Formula	Symmetry	Case	Functional	Remark	Result	experiment
ordered In₀.₅Ga₀.₅P	P3m1, no. 156	(0001)-plane biaxial strain: +3%, cell clamped out of plane	MACE-MPA-0 (machine-learned potential)	-	E_strained − E_unstrained 20.45 meV/atom; mean biaxial stress (tension positive) 4.277 GPa	-
C₂H₁₀BN	P2₁/c, no. 14	at a pressure of 3 GPa	PBEsol+D3(BJ)	doubtful	directionally averaged hole effective mass (harmonic mean) 2.720 m₀	-
Cs2UI6	P-3m1	-	PBEsol	-	largest atomic spin magnetic moment 2.030 μ_B	-
h-TiAl₂	-	ε_biax = +1.5% in the (100) plane	r²SCAN	-	length of lattice vector a 3.876 angstrom; b lattice parameter 12.26 angstrom; cell length c 4.050 angstrom; ρ_calc 3.515 g/cm³; mean nearest-neighbour distance 2.732 angstrom; shortest Al–neighbor distance in the first coordination shell 2.712 angstrom	TiAl2 (Cmmm): a = 3.959, b = 12.094 Å (diffraction, on the paper's own axes); unstrained TiAl2 (I41/amd): density = 3.512 g/cm³ (X-ray density)